First-principles data

β1-AlCu3, at p = 10 GPa by EAM (force field) → volume 11 Å³/atom
wurtzite AlN, +0.75% uniaxial strain parallel to [11-20] by TPSS → volume 11 Å³/atom [expt.: unstrained AlN (P63mc): volume = 10.43 Å³/atom (diffraction)]